Computed values

HSE06 gives NbRh in P4/mmm a volume of 15.4 Å³ per atom. When it is measured, the volume is 15.38 Å³/atom (diffraction).
r2SCAN predicts that trigonal C3Nb3Ta2V in P3m1 has a resistivity at 300 K of 27.2 μΩ cm.
PET-OMat-S (machine-learned potential) gives ceria (CeO2) in Fm-3m (+1.6% uniaxial strain along [110]) a mean lattice thermal conductivity at 300 K of 10.84 W/(m K) and a mean lattice thermal conductivity at 300 K with a single isotope of each element of 10.85 W/(m K). Measurements on unstrained CeO2 (Fm-3m) find a thermal conductivity of 11.5 W/(m K) (ceramic, 310.9 K, bulk density 6.20 g/cm3).
MS1 predicts that hexagonal BBaFMgO3 in P-6 has an energy of formation of -3.08 eV per atom.
r2SCAN predicts that Hf2Ti2O in P-3m1 has a volume of 16.4 Å³ per atom.
rVV10 predicts that In2Ga2Te5S in Cm has an energy of formation of -0.28 eV per atom.
r2SCAN0 gives SrMg5Sb4 in P-3m1 a calculated band gap of 1.74 eV.
r2SCAN gives monoclinic ordered CdSe0.25S0.5Te0.25 in Cm a hole mass (harmonic mean over directions) of 0.304 m_e and a highest zone-centre vibration of the computed cell of 259.1 cm⁻¹.